{"compound": "MgYPdGa", "space_group": "F-43m", "method": "PET-MAD-S 1.6 (machine-learned potential)", "average volume per atom [Å3/atom]": 19.4}
{"compound": "AgTlI2", "space_group": "I4/mcm, no. 140", "method": "r²SCAN", "average volume per atom [Å3/atom]": 34.4, "experimental value": "volume = 33.30 Å³/atom (diffraction)"}
{"compound": "TiInSb", "space_group": "P4/nmm, no. 129", "method": "DFT-LDA", "average volume per atom [Å3/atom]": 20.6}
{"compound": "CsCdTlCl6", "space_group": "P312, no. 149", "system": "+0.75% (0001) biaxial strain", "method": "GGA-PBEsol", "average volume per atom [Å3/atom]": 34.1}